Within SCAN, ZrCrN (P4/nmm) is found to have a N(E) within ~0.2 eV of E_F of 0.536 states/eV per atom.
Within WC, PtCu2In (I-4m2) is found to have a N(E) within ~0.2 eV of E_F of 0.336 states/eV per atom and an avg. Fermi velocity v_F of 8.395 10⁵ m/s.
fluorite-type NiSi2 (+0.75% (110) biaxial strain) was studied in GFN1-xTB (tight binding), where its volume equals 15.0 Å³ per atom. Measurements on unstrained NiSi2 (Fm-3m) find a volume of 13.17 Å³/atom (diffraction).
Within AM05, LiAg2Si (Fm-3m) is found to have a lowest Γ-point phonon frequency excluding acoustic modes (imaginary reported as negative) of 106.2 cm⁻¹.
PbBiF5 (C2/c) was studied in TASK (remark: doubtful), where its conduction-band effective mass equals 0.62 m_e.
In4AsPSb2 (Cm) was studied in BEEF-vdW, where its volume equals 32.7 Å³ per atom.
Within DFT-PBEsol, ZrPbO4 (I-4m2) is found to have a lowest Γ-point phonon frequency excluding acoustic modes (imaginary reported as negative) of 110.1 cm⁻¹, an orientationally averaged electronic relative permittivity ε_r,∞ of 5.435, a mean phonon thermal conductivity κ_ph at a temperature of 300 K of 6.761 W/(m K), a κ_L (⊥ c, 300 K) of 8.666 W/(m K), a mean κ_lat of the monoisotopic crystal at T = 300 K of 6.782 W/(m K) and a long-wavelength index of refraction (isotropic average) of 2.331.
MgRhZn (Imma) was studied in DFT-PBEsol (remark: without LO-TO splitting), where its ω_max(Γ) equals 331 cm⁻¹.